DFT results

formula & space group & system & experimental value & theory & computed bandgap [eV] \\
\hline
LaNbO4 & I41/a & (101) surface, 4.9 Å film & bulk LaNbO4 (monoclinic fergusonite, C2/c): band gap = 4.35 eV (powder, UV-vis diffuse reflectance) & HSE06 hybrid DFT & 5.78 \\
La2InGa & Fm-3m & (110) surface, 13.5 Å film & - & HSE06 hybrid DFT & 0.00 \\
La6RhSn2 & P-62m & (10-10) surface, 14.7 Å film & - & r2SCAN+D3(BJ)-ATM+SOC & 0.00 \\
SnGeTe & P2$_1$/m, No. 11 & - & - & r2SCAN+rVV10 & 0.00 \\
ordered Sn$_{0.25}$Ge$_{0.5}$Si$_{0.25}$Se$_{1.75}$S$_{0.25}$ & P1, No. 1 & - & - & HSE06 hybrid DFT & 2.75 \\
CaGaI$_3$ & C2/m, No. 12 & (110) surface plane, slab thickness = 12.9 Å & - & r2SCAN meta-GGA & 3.50 \\
ordered Cs$_{0.5}$Rb$_{0.5}$AgS$_3$ & C2, No. 5 & - & - & HSE06 hybrid DFT & 2.45 \\
AgAlO2 & Pna21 & - & band gap = 2.83 eV & DFT (PBEsol) & 0.76 \\
FeRuCo$_8$Cu$_6$ & Fmmm, No. 69 & - & - & r2SCAN meta-GGA & 0.00 \\
Zn$_2$WO$_4$ & C2/c, No. 15 & - & - & HSE06 hybrid DFT & 2.08 \\
Ni$_4$S & P$\bar{4}$2$_1$c, No. 114 & (001) surface plane, slab thickness = 5.0 Å & - & DFT (PBEsol) & 0.00 \\
Ni8ZnSi2 & Immm & (010) surface, 9.3 Å film & - & HSE06 hybrid DFT & 0.00 \\
Zr$_2$RhAu$_6$ & C2/m, No. 12 & (001) surface plane, slab thickness = 6.2 Å & - & vdW-DF2 & 0.00 \\
Sn$_2$PtS$_6$ & C2/m, No. 12 & two-dimensional structure, layer count 1 & - & HSE12 & 2.77 \\
HfTa$_2$Ge$_2$ & P4/mbm, No. 127 & (100) surface plane, slab thickness = 3.5 Å & - & r2SCAN meta-GGA & 0.00 \\
Au$_2$MgSiS$_3$Se & Cm, No. 8 & - & - & DFT (PBEsol) & 0.87 \\
nickel(II) selenide & P6$_3$/m, No. 176 & - & - & HSE06 hybrid DFT & 0.00 \\
MgAg$_3$In$_3$ & - & (0001) surface slab, thickness: approx. 11 Å, indexing: ordered cell & - & HSE06 hybrid DFT & 0.00 \\
Rh4Co & R-3m & (10-11) surface, 6.9 Å film & - & PBEsol+DMFT & 0.00 \\
HfCoSi$_3$ & Cmmm, No. 65 & (100) surface plane, slab thickness = 5.7 Å & - & HSE06 hybrid DFT & 0.00 \\
Ta$_2$Fe$_3$Co & - & (10$\bar{1}$0) surface slab, about 12 Å thick, orientation given in the ordered crystal's axes, with ruthenium in place of the outermost iron & - & r2SCAN meta-GGA & 0.00 \\
ReSeTe & F-43m & (001) surface, 15.3 Å film & - & HSE06 hybrid DFT & 0.00 \\
La3Te2S & P-3m1 & (10-10) surface, 11.2 Å film & - & TASK & 0.00 \\
KGeF$_3$ & - & (100) surface slab, about 14 Å thick, orientation given in the ordered crystal's axes, with sodium in place of the outermost potassium & - & HSE06 hybrid DFT & 4.40 \\
Ba3SrCa2Tc2O12 & P-4 & - & - & PBEsol+DMFT & 0.00 \\
PtNi$_4$CuAl$_4$ & Amm2, No. 38 & - & - & HSE06 hybrid DFT & 0.00 \\
TiNbWAl & P4mm, No. 99 & (110) surface plane, slab thickness = 6.9 Å & - & PBEsol+DMFT & 0.00 \\
copper indium sulfide & R3m, No. 160 & (11$\bar{2}$0) surface plane, slab thickness = 3.9 Å & bulk CuInS2 (chalcopyrite, I-42d): band gap = 1.5 eV (298 K) & r2SCAN meta-GGA & 1.76 \\
Sc$_2$RuZn$_2$ & I4/mmm, No. 139 & (110) surface plane, slab thickness = 9.1 Å & - & DFT (PBEsol) & 0.00 \\
CaLa5 & P4/mmm & (110) surface, 10.3 Å film & - & HSE06 hybrid DFT & 0.00 \\
Mg$_2$Zn$_2$Al & P4/mbm, No. 127 & (100) surface plane, slab thickness = 13.2 Å & - & DFT-LDA & 0.00 \\
EuPd$_3$ & - & (111) surface slab, thickness: approx. 7 Å & - & HSE06 hybrid DFT & 0.00 \\